orthorhombic Cd1 K1 Sn1 Te4 Tl1 (I222); OFR2; hole mass (harmonic mean over directions) 0.665 m_e
rhombohedral Au1 Ca2 Cl1 O2 (R-3m), (0001) plane strained biaxially by -1%; HSE06 hybrid DFT (remark: doubtful: the k-points may have missed a band edge, or a crossing of bands); hole mass (harmonic mean over directions) 0.765 m_e
Na2UO4 (Pbam), +3% shear strain between [010] and [100]; r2SCAN meta-GGA; hole mass (harmonic mean over directions) 3.331 m_e; energy relative to the unstrained cell 1.164 meV/atom; shear stress 0.899 GPa
monoclinic Br1 I2 (C2), uniaxial strain ε = -0.5% along [100]; r2SCAN+D3(BJ) (remark: doubtful); hole mass (harmonic mean over directions) 0.963 m_e
tetragonal cadmium beryllium telluride Cd2Be3Te5 (I-4m2); r2SCAN meta-GGA; hole mass (harmonic mean over directions) 0.294 m_e
cubic calcium tantalum oxide Ca2Ta2O7 (Fd-3m), uniaxial strain ε = -0.8% along [111]; r2SCAN meta-GGA; hole mass (harmonic mean over directions) 1.693 m_e; energy relative to the unstrained cell 0.841 meV/atom; uniaxial stress, positive in tension -2.301 GPa
trigonal Pb5 S1 Te5 Zn1 (P3m1); DFT (PBEsol); hole mass (harmonic mean over directions) 0.815 m_e
layered hexagonal MgMoN2, +1% strain along the [11-20] axis, no transverse cell relaxation; GLLB-SC; hole mass (harmonic mean over directions) 0.447 m_e
Te2SeSO8 (Cm), +0.5% uniaxial strain along [010]; GLLB-SC (remark: doubtful); hole mass (harmonic mean over directions) 4.094 m_e
cubic calcium indium oxide CaIn2O4 (Fd-3m); DFT (PBEsol) (remark: doubtful); hole mass (harmonic mean over directions) 1.788 m_e
monoclinic Ga1 Sb1 Se3 (Cc); DFT (PBEsol) (remark: doubtful); hole mass (harmonic mean over directions) 0.963 m_e
3R-WS2 (R3m), +4.5% shear strain between [1-100] and [11-20]; DFT-LDA; hole mass (harmonic mean over directions) 0.729 m_e; energy relative to the unstrained cell 11.00 meV/atom; shear stress 4.621 GPa [experimental value: WS2 (single-layer 2H, P63/mmc): hole mass 0.45 m_e (monolayer, doped, 85 K, ARPES)]
C4H9N7 (P21/m); HSEsol (remark: doubtful); hole mass (harmonic mean over directions) 5.900 m_e
hexagonal C1 Cd1 F1 K1 O3 (P-6m2), 6 GPa; DFT (PBEsol) (remark: doubtful); hole mass (harmonic mean over directions) 6.430 m_e
monoclinic C4H3N3 (Pc); N12 (remark: doubtful); hole mass (harmonic mean over directions) 7.534 m_e
C14H4S12 (P-1), +3% uniaxial strain along [010], other dimensions held; rVV10 (remark: doubtful); hole mass (harmonic mean over directions) 1.336 m_e
orthorhombic LaInO3, (001) plane strained biaxially by -1.2%; r2SCAN meta-GGA; hole mass (harmonic mean over directions) 1.012 m_e; energy relative to the unstrained cell 3.148 meV/atom; mean in-plane stress, positive in tension -2.837 GPa
Sr2Ca2PBiO (I4mm); DFT (PBEsol) (remark: doubtful); hole mass (harmonic mean over directions) 0.294 m_e
orthorhombic lithium gold iodide Li3AuI4 (Amm2); r2SCAN+SOC; hole mass (harmonic mean over directions) 0.740 m_e
O1-NiO2 (P-3m1), +1.12% shear strain between [11-20] and [1-100]; DFT-LDA (remark: doubtful); hole mass (harmonic mean over directions) 2.998 m_e
Cd4OS3 (Pmn21), +3% uniaxial strain along [100]; DFT (PBEsol); hole mass (harmonic mean over directions) 0.284 m_e; energy relative to the unstrained cell 2.900 meV/atom; uniaxial stress, positive in tension 1.411 GPa
Al7PAs6 (R3m), +1% biaxial strain in the (0001) plane; r2SCAN meta-GGA; hole mass (harmonic mean over directions) 0.313 m_e; energy relative to the unstrained cell 2.246 meV/atom; mean in-plane stress, positive in tension 1.652 GPa
Cl (Cmce), +2.25% uniaxial strain along [100]; r2SCAN+D3(BJ); hole mass (harmonic mean over directions) 3.248 m_e
triclinic C12H10Cl2HgN2O4 (P-1), 1.5 GPa; r2SCAN+D3(BJ)-ATM (remark: doubtful); hole mass (harmonic mean over directions) 1.822 m_e